Pb3CdSSe3 [R3m] / hybrid DFT (HSE06) / calculated band gap E_g 0.90 eV
AuSbS2 [C2/m], under 1 GPa / PET-MAD-S 1.6 (machine-learned potential) / mean atomic volume 21.1 Å³/atom
HfSSe [P3m1], +3% shear strain between [0001] and [1-100] / optB88-vdW / calculated band gap E_g 0.55 eV
LaAgOSe [I41md] / DFT-PBEsol / a-axis lattice constant 4.733 Å / length of lattice vector c 13.96 Å / density 7.257 g/cm³ / average nearest-neighbor distance 2.353 Å / shortest La–neighbor distance in the first coordination shell 2.259 Å / maximum first-shell La–neighbour separation r_max 2.259 Å
CsLiH4SO5 [Cm], under biaxial strain of +1.5% in the (001) plane / DFT-PBE (remark: doubtful) / hole effective mass m_h* harmonically averaged over directions 3.333 m₀
ZnNi2O4 [Imma], -2.25% uniaxial strain along [100], other dimensions held / DFT-PBEsol / magnetic moment 0.12 μB/atom
Hf2ZrSiSe8 [Amm2], under 1.5 GPa / PBE+D3(BJ) / a-axis lattice constant 5.209 Å / lattice constant b 7.390 Å / length of lattice vector c 14.75 Å / density 6.481 g/cm³ / average nearest-neighbor distance 2.509 Å / shortest Hf–neighbor distance in the first coordination shell 2.537 Å
cubic barium zirconate, uniaxially strained by -1% along [111] / rigid-ion Morse (force field) / mean atomic volume 14.7 Å³/atom; vs experiment: unstrained BaZrO3 (Pm-3m): volume 14.73 Å³/atom (diffraction)
hafnium disilicide (HfSi2) [Fm-3m] / DFT-PBEsol / average DOS within approximately ±0.2 eV of the Fermi level 0.742 states/eV per atom / Fermi velocity averaged over the Fermi surface 5.256 10⁵ m/s / relative total energy (Cmcm phase taken as zero) 872.5 meV per atom
AgCuAl2 [Pmmm] / DFT-PBEsol / enthalpy of formation -0.09 eV/atom
PtNiGeSi [Pm] / PET-OMat-S (machine-learned potential) (remark: without LO-TO splitting) / highest optical phonon frequency at Γ 402 cm^-1
pre-perovskite PbTiO3 [I4/m] / DFT-PBE / calculated band gap E_g 2.42 eV